First-principles data

[anisotropic Eliashberg theory in r2SCAN] tetratin triphosphide (Sn4P3) in R-3m: superconducting temperature by anisotropic Eliashberg theory in r2SCAN = 0.6 K
[phonons alone in r2SCAN, at 300 K] Y3HgS (yttrium mercury sulfide) in Pnma: mean free path of electrons at 300 K in r2SCAN = 4.0 nm
[r2SCAN+rVV10] SrCuN (strontium copper nitride) in Pnma: formation energy = -0.58 eV/atom
[r2SCAN] YNi2Ge2 in I4/mmm: density = 7.34 g/cm³, energy above competing phases = -44 meV/atom, cohesive energy = 4.95 eV/atom, states at Fermi level = 0.61 per eV per atom
[r2SCAN, for the best-conducting or the mean polarisation] Sc3TeSe3 in I4_132: energy of the lowest plasmon for the best-conducting or the mean polarisation = 0.93 eV
[r2SCAN+rVV10] ScRhTe (scandium rhodium telluride) in F-43m: shear modulus = 53 GPa, Young's modulus = 140 GPa
[r2SCAN] Ag2MnGeS4 in I-4 (remark: without LO-TO splitting): highest zone-center phonon frequency = 368 cm-1
[r2SCAN] thallium pentaphosphide (TlP5) in Pmc2_1: volume = 23.8 Å³/atom; vs measured: volume 22.60 Å³/atom (diffraction)
[HSE06] hexagonal magnesium boronitride: volume = 12.4 Å³/atom; vs measured: volume 12.46 Å³/atom (diffraction)
[r2SCAN] TiWC2 in R-3m: formation energy = -0.50 eV/atom
[a thermal average over PBEsol's bands (fitted to HSE06's)] YGaN2 in Pmc21: electrons' conductivity mass on HSE06's bands = 0.262 mₑ
[r2SCAN] GaAl3N4 (gallium aluminum nitride) in Cm: net magnetic moment = 0.00 μB/atom
[r2SCAN] Fe15GaGe4 in P4/mmm: net magnetic moment = 1.91 μB/atom
[r2SCAN, for the best-conducting or the mean polarisation] Pt3Si2 (platinum silicide) in Cmcm (remark: above a zero of ε1 at 4.19 eV that is too damped to count): energy of the lowest plasmon for the best-conducting or the mean polarisation = 21.36 eV
[r2SCAN] Fe3Co4Ge2 in P-3m1, (01-13) surface: surface energy = 1.97 J/m2
[r2SCAN] YZnPO in R-3m: formation energy = -2.09 eV/atom
[r2SCAN] intermetallic TiMnZnGa in Pmmm: shear modulus = 66 GPa, Young's modulus = 163 GPa
[optB86b-vdW] TaMoSe2S2 in P-6m2: formation energy = -0.91 eV/atom
[HSE06] Be2Si2As3P in C2: computed least direct gap = 1.67 eV
[HSE06] HfZr2N4 (hafnium zirconium nitride) in Pnma: computed band gap = 0.57 eV
[r2SCAN] orthorhombic iron disilicide, temperature: 600, doping: 19: complexity factor with 10¹⁹ electrons per cm³ at 600 K = 1.6, ratio of the best axis's peak power factor with electrons at 600 K to the worst axis's at that doping = 2.6, complexity factor with 10¹⁹ holes per cm³ at 600 K = 1.6, ratio of the best axis's peak power factor with holes at 600 K to the worst axis's at that doping = 1.8
[r2SCAN+rVV10] irarsite (IrAsS) in P2_13: formation energy = -0.71 eV/atom
[Boltzmann equation in r2SCAN, with B's mass set to 70] YCrB4 (yttrium chromium boride) in Pbam, temperature: 198, mass of: B, mass: 70.0 (remark: without scattering by electrons or spins): mean lattice thermal conductivity at 198 K by the Boltzmann equation in r2SCAN, with one element's mass changed = 34.41 W/(m K), lattice thermal conductivity in its best direction at 198 K by the Boltzmann equation in r2SCAN, with one element's mass changed = 38.75 W/(m K), lattice thermal conductivity in its worst direction at 198 K by the Boltzmann equation in r2SCAN, with one element's mass changed = 31.88 W/(m K), ratio of the best direction's lattice thermal conductivity to the worst's at 198 K by the Boltzmann equation in r2SCAN, with one element's mass changed = 1.22, mean lattice thermal conductivity with one isotope of each element at 198 K by the Boltzmann equation in r2SCAN, with one element's mass changed = 45.86 W/(m K), lattice thermal conductivity along a at 198 K by the Boltzmann equation in r2SCAN, with one element's mass changed = 38.75 W/(m K)
[r2SCAN+rVV10] Zn5Se4S in R3m: formation energy = -0.85 eV/atom